First-principles data

LaAsO3 [P2_1/m, No. 11], (001) surface plane, 18.2 Å film
functional: BLYP
remark: doubtful: it includes the strain energy of another functional's geometry
γ_surf: 0.34 J m⁻²

LiAsF6 [R-3, No. 148], point defect Si_As, 1 in 4
functional: DFT (r2SCAN)
remark: doubtful: two programs disagree under PBEsol
substitution energy E_sub: -2.10 eV

VW2Si6 [C2/m, No. 12]
functional: DFT (r2SCAN)
formation energy from the elements: -0.35 eV atom⁻¹

YNbO4 [P2/c, No. 13], (001) surface plane, 5.3 Å film
functional: HSE06@PBE
computed direct band gap: 6.076 eV
experiment: bulk YNbO4 (C2/c): band gap = 4.4 eV (transmittance)

rock-salt ZrN [Fm-3m, No. 225], (001) surface plane, 13.8 Å film
functional: DFT (LDA)
work function Φ: 2.72 eV
experiment: ZrN (Fm-3m): work function = 3.9 eV

WSSe [P-3m1, No. 164], 2D form, 2 layers
functional: PBE+D3(BJ)
E_vac − E_VBM: 4.47 eV

t-ZrO2, (100) surface plane, 5.4 Å film
functional: DFT-PBEsol
average distance from each atom to its closest neighbor: 2.061 Å
height difference between the highest and lowest nuclei in the film: 3.822 Å
minimum interatomic distance: 2.038 Å

IrCo2Ga3 [P4/mmm, No. 123], point defect Vac_Ga× (next to 8 Co and 6 Ga), 24-atom cell
functional: DFT-PBEsol
average outward displacement of the defect's nearest neighbors: -0.014 Å
maximum change in position of a host atom: 0.095 Å

antifluorite K2O, point defect N_O, 1 in 8
functional: DFT (r2SCAN)
total spin moment ms of the cell: 1.002 μB

CoNiGe2 [Pmn2_1, No. 31], (010) surface plane, 10.5 Å film
functional: DFT-PBEsol
work function Φ: 4.74 eV

ordered Sn0.1Ge0.9 [R3m, No. 160], point defect Sn_Ge× (site 3 of 9), 30-atom cell
functional: DFT-PBE
electronic density of states near the Fermi level (within about 0.4 eV): 0.055 states/eV per atom

γ-MgH2, point defect Li_i×, 24-atom cell
functional: DFT (r2SCAN)
computed largest energy gap near the Fermi level: 4.182 eV
computed HOMO-LUMO energy gap ΔEHL: 0.000 eV

ThPt3 [P6_3/mmc, No. 194]
functional: DFT (LDA)
electronic density of states near the Fermi level (within about 0.4 eV): 0.290 states/eV per atom

SrTiNi2Sb2 [R3m, No. 160]
functional: MACE-MPA-0 (machine-learned potential)
B0: 68 GPa

Cu2O [Pn-3m, No. 224], (111) surface plane, 5.0 Å film
functional: DFT-PBE
conduction band minimum below the vacuum level: 4.49 eV
experiment: Cu2O (cuprite, Pn-3m): electron affinity = 3.2 eV

RhTaO4 [I4_1md, No. 109]
functional: DFT-PBEsol
directional harmonic mean hole mass ⟨1/mh*⟩⁻¹: 1.361 m0